compound & space group & system & method & remark & result & expt. \\
\hline
WMoSSe3 & Pmn21 & sheet, layer count 2 & HSE06@PBE & - & theoretical lowest direct band-gap energy E_dir 1.749 eV & - \\
CoNiSi4 & R-3m & - & DFT (PBE) & doubtful: it includes the strain energy of another functional's geometry & E_form -0.44 eV/atom & - \\
GaB6As & C2 & neutral B vacancy defect (Vac(B)) (site 11 of 12), pure-element reservoirs, 32-atom supercell & DFT (PBE) & - & formation energy 1.57 eV & - \\
NbRuAl2 & I-4m2 & - & DFT (PBEsol) & - & cell length a 3.943 Å; lattice parameter c 7.692 Å & - \\
Hf3ZrTi2N6 & P-1 & neutral Ti vacancy defect (Vac(Ti)), pure-element reservoirs, 24-atom supercell & BLYP & doubtful: it includes the strain energy of another functional's geometry & formation energy 1.99 eV & - \\
SnS2 & - & sheet & PBEsol+D3(BJ) & - & electron affinity (EA) 5.20 eV & - \\
TaVH & Fdd2 & (010) surface, 9.1 Å film & DFT-LDA & - & electronic density of states near the Fermi level (within about 0.2 eV) 0.690 states/eV per atom & - \\
zinc-blende SnC(110) surface & - & 9.0-Å-thick slab passivated with hydrogen & HSE06@PBE & - & theoretical VBM–CBM gap 2.50 eV & - \\
CoPdSi2(001) surface & P21 & 4.6 Å slab & r2SCAN meta-GGA & - & electron work function 4.74 eV & - \\
AgCuAu2Sn2(100) surface & Immm & 4.1 Å slab & DFT (PBE) & - & electron work function 4.06 eV & - \\
Ti2CSn MAX phase & P63/mmc & - & DFT (PBE) & - & cell length a 3.177 Å; lattice parameter c 13.79 Å; crystallographic density Dx 6.239 g cm⁻³; mean nearest-neighbour distance 2.351 Å; shortest interatomic contact 2.144 Å & a = 3.163, c = 13.675 Å, density = 6.36 g/cm³ (211 MAX phase, theoretical density from lattice parameters) \\
Hf3SSe3Te2 & Cm & - & rev-vdW-DF2 & - & electronic density of states near the Fermi level (within about 0.2 eV) 0.159 states/eV per atom & - \\
RbPb2PBr2 & P-6m2 & Se at the Br position (Se(Br)), 12.5% Se substitution & r2SCAN meta-GGA & - & cell length a 4.257 Å; lattice parameter c 12.44 Å; average bond length at the dopant site (6 nearest neighbors) 3.250 Å; ΔV_atom/V_atom -0.362 % & - \\
InTe & P63/mmc & sheet, 3 layers & DFT-LDA & - & valence band maximum below the vacuum level 5.13 eV & - \\
CoAg(11-20) surface & P-6m2 & 6.7 Å slab & DFT (PBEsol) & - & electronic density of states near the Fermi level (within about 0.2 eV) 1.141 states/eV per atom; spin polarization near EF -75.80 %; highest spin magnetic moment among all atomic sites 1.780 Bohr magnetons & - \\
AuPTeI & Pmc21 & - & PET-OMat-S (machine-learned potential) & - & E_form -0.02 eV/atom & - \\
AgAlSeTe & C2 & - & PET-OMat-S+D3(BJ) (machine-learned potential) & - & volume 27.1 Å³/atom & - \\
CdHgZnTe3 & P3m1 & neutral Hg vacancy, 24-atom cell, from the pure elements & DFT (PBE) & doubtful: it includes the strain energy of another functional's geometry & formation energy 0.76 eV & - \\
orthorhombic GeSe & - & sheet, layer count 2 & rev-vdW-DF2 & - & electron affinity (EA) 3.73 eV & GeSe (Pnma): electron affinity = 4.27 eV (ionisation energy less the band gap) \\
ordered Zr0.5Ti0.5O2 & Pnc2 & neutral Zr-on-Ti antisite (Zr(Ti)), pure-element reservoirs, 24-atom supercell & PET-OMat-S (machine-learned potential) & - & formation energy -1.05 eV & - \\
ordered Hf0.5Ti0.5Si(010) surface & Pmc21 & 10.2 Å slab & PW91 & - & electron work function 3.67 eV & - \\
PtS2 & P-3m1 & sheet, layer count 2 & DFT-LDA & - & electron affinity (EA) 4.72 eV & - \\
ordered In0.2Al0.8P & Cm & neutral Al vacancy defect (Vac(Al)) (site 1 of 4), pure-element reservoirs, 30-atom supercell & DFT (PBE) & doubtful & formation energy 4.84 eV & - \\
ordered LiCl0.75Br0.25 & Cmmm & - & DFT-LDA & - & theoretical width of the largest electronic gap close to EF 5.730 eV; theoretical energy separation between the highest filled and lowest empty states 5.730 eV & - \\
EuB6(110) surface & Pm-3m & 11.7 Å slab & DFT (PBEsol) & - & magnetic moment per atom 0.96 Bohr magnetons per atom & - \\
ordered Mg0.5Zn0.5O & Cm & Ni at the Zn position (Ni(Zn)) (site 1 of 4), 12.5% Ni substitution & r2SCAN meta-GGA & doubtful & theoretical width of the largest electronic gap close to EF 1.361 eV & Mg0.5Zn0.5O (alloy, P63mc): band gap = 4.5 eV (film) \\
hcp Zn(0001) surface & - & 9.8 Å slab & WC & doubtful: it includes the strain energy of another functional's geometry & surface energy γ 0.50 J m-2 & surface energy = 0.575 J/m² (hcp, single crystal, (0001) face, cleavage) \\
AuCu2Al & Pmmm & (110) surface, 4.4 Å film & vdW-DF2 & - & surface energy γ 0.77 J m-2 & - \\
WMo2Ni2 & C2/m & - & DFT (PBE) & - & volume 13.9 Å³/atom & - \\
FeB-type HfSi & Pnma & (100) surface, 6.9 Å film & MACE-MPA-0 (machine-learned potential) & - & surface energy γ 2.26 J m-2 & - \\
MoSeTe & Pm & - & DFT-LDA & - & electronic density of states near the Fermi level (within about 0.4 eV) 0.355 states/eV per atom & - \\
AlInGa2Zn2O8 & Pm & - & PBE+D3(BJ) & doubtful: it includes the strain energy of another functional's geometry & E_form -1.86 eV/atom & - \\